First-principles data

GGA-PBEsol run on α-quartz GeO2 (P3221), neutral O vacancy, 27-atom cell finished: average outward displacement of the defect's nearest neighbors = -0.262 Å, maximum atomic displacement in the host lattice = 0.341 Å
GGA-PBEsol run on (010) Al1 As6 In5 surface (Cm), 12.8 Å film finished: conduction band minimum below the vacuum level = 4.21 eV
PET-OMAD-S (machine-learned potential) run on Sn4S6TeSe (Pm) (remark: doubtful: it includes the strain energy of another functional's geometry) finished: energy relative to the composition-weighted average of Sn2S3Se and Sn2S3Te in their Pmc21 forms = 0.277 meV atom⁻¹
GGA-PBE run on SrMgSeTe (R3m), (11-20) surface, 6.5 Å film finished: ionisation energy = 4.30 eV
MACE-MPA-0+D3(BJ) (machine-learned potential) run on SrBiS2F (P4/nmm), sheet, 2 layers finished: cleavage energy Ecl = 0.80 J/m2
r²SCAN run on ordered Ta0.5Nb0.5Mn2 (F-43m), neutral Nb-site vacancy (VNb), 24-atom cell (remark: doubtful) finished: total magnetization of the cell = 17.3 μ_B
PBE+D3(BJ) run on ordered Hf0.25Zr0.25Ti0.5Se2 (P2/m), two-dimensional crystal, 2 layers finished: computed bandgap = 0.00 eV
GGA-PBE run on Fe2 Lu1 (Fd-3m), Zn incorporated on the Fe sublattice (ZnFe), 1 in 16 (remark: doubtful: it includes the strain energy of another functional's geometry) finished: energy of substitution = -0.10 eV
r²SCAN run on (11-20) B2 N1 P1 surface (R3m), 13.0 Å film (remark: doubtful: it includes the strain energy of another functional's geometry) finished: specific surface energy = 0.39 J/m2
PET-OMat-S (machine-learned potential) run on Ga2AlP2As (P3m1), Sn substituting for As, 1 in 4 finished: energy of substitution = 2.20 eV
r²SCAN run on diamond-cubic Ge (Fd-3m) finished: mean atomic volume = 22.8 Å³ per atom [measured: volume = 22.63 Å³/atom (diffraction)]
GGA-PBE run on As1 O5 Ta1 (P4/nmm) finished: lattice parameter along the a axis = 6.817 Å, cell length c = 3.990 Å